Simulation summary

Br₃NW (space group Pmc2₁) by PBEsol, on the structure from r²SCAN+rVV10 -> electronic permittivity in PBEsol 6.31
EuNaO₆Ta₂ (space group Fm3̄m) by r²SCAN -> energy of formation -3.02 eV/atom
CuLi₅S₃ (space group I4̄m2) by an optimally tuned hybrid (PBE-based, with a spin-orbit correction) -> theoretical excess of the least direct gap over the band gap, by the optimally tuned hybrid 0.16 eV
B₁₁CCsRb (space group P4mm) by r²SCAN -> energy of formation 0.01 eV/atom
LiFeAs (space group P4/nmm) by r²SCAN -> density 4.85 g/cm³, cohesive energy 3.53 eV/atom, states at Fermi level 0.08 per eV per atom
CoLiSb (space group F4̄3m), spin polarisation off by r²SCAN -> density 6.26 g/cm³, cohesive energy 2.99 eV/atom, states at Fermi level 0.86 per eV per atom
Mn4Co4C (space group I4/mmm) by r²SCAN -> energy of formation -0.06 eV/atom
Rb3RuO4 (space group I-42m) by r²SCAN -> density 4.09 g/cm³, energy above competing phases 56 meV/atom, cohesive energy 3.87 eV/atom
DyLiS₂ (space group R3̄m) by vdW-DF3-opt2 -> density 4.89 g/cm³, energy above competing phases -33 meV/atom
H₃Mn₇O₁₉V₄ (space group P6₃mc) by r²SCAN+U+rVV10 -> volume 11.7 Å³/atom
Be₃Cu₂Mg (space group P6/mmm) by r²SCAN -> volume 11.3 Å³/atom
Ba₃P₁₄ (space group P3̄) by HSE -> theoretical least direct gap 2.04 eV
YNiPb (space group Pnma) by r²SCAN -> volume 21.1 Å³/atom
Fe₂Li₃O₅ (space group P1̄) by r²SCAN+U -> theoretical band gap 0.45 eV
quaternary Heusler CoMnRhSn (space group F4̄3m) by r²SCAN -> largest atomic moment 3.72 μB, magnetisation 1.04 T, size of the spin polarisation at Fermi level 43 %, lead of parallel spins over the best other order 104 meV per magnetic atom; vs experiment: saturation moment per atom = 1.208 μB (5 K, SQUID magnetometry)
Hf₂S₆Si (space group P3̄1m) by r²SCAN+D4 -> density 4.88 g/cm³, energy above competing phases 128 meV/atom